Simulation summary

CdCl2-type ferrous chloride by MS2 -> calculated VBM–CBM gap 1.13 eV
LiYF4 [I41/a], on the r2SCAN structure by QSGW -> calculated VBM–CBM gap 14.76 eV; vs measured: optical gap 10.7 eV (single crystal, reflection spectra)
zincblende gallium arsenide [F-43m], r2SCAN-optimized structure by HISS -> calculated VBM–CBM gap 1.73 eV; vs measured: band gap 1.43 eV (bulk)
rutile chromium dioxide by rev-vdW-DF2 -> calculated VBM–CBM gap 0.00 eV
Na₂Ti₂As₂O [I4/mmm] by hybrid DFT (HSE06) -> calculated VBM–CBM gap 0.38 eV
LiAlSi₂O₆ [C2/c] by PBE0 -> calculated VBM–CBM gap 8.30 eV
ErAG (erbium aluminum garnet) by r2SCAN0 (remark: 4f levels left out) -> calculated VBM–CBM gap 7.57 eV
Tb₄GaSbS₉ [Aea2], r2SCAN-optimized structure by an optimally tuned hybrid (remark: 4f levels left out) -> calculated VBM–CBM gap 3.48 eV; vs measured: band gap 2.44 eV (orthorhombic)
gamma-cesium lead iodide [Pnma], at the r2SCAN+rVV10 geometry by HSE06 with spin-orbit coupling -> calculated VBM–CBM gap 1.18 eV
KBaB₅O₉ [P2₁/c] by HSEsol -> calculated VBM–CBM gap 6.76 eV
wurtzite-stannite Li₂CdGeS₄ by optB88-vdW -> calculated VBM–CBM gap 2.19 eV; vs measured: band gap 3.15 eV
monazite lanthanum phosphate, r2SCAN-optimized structure by CAM-B3LYP -> calculated VBM–CBM gap 10.88 eV; vs measured: band gap 8.7 eV
rock-salt NaCl [Fm-3m] by HSE06+D3 -> calculated VBM–CBM gap 6.77 eV; vs measured: band gap 9.0 eV
Sr₂Bi₂O₅ [Pnma], r2SCAN-optimized structure by evGW0 -> calculated VBM–CBM gap 4.16 eV
wurtzite MgTe [P63mc], on the r2SCAN+rVV10 structure by QSGW -> calculated VBM–CBM gap 4.63 eV; vs measured: band gap 3.49 eV (β, wurtzite, direct)
ilmenite-type magnesium titanate, r2SCAN-optimized structure by DD-r2SCANH -> calculated VBM–CBM gap 6.18 eV; vs measured: band gap 3.7 eV (geikielite)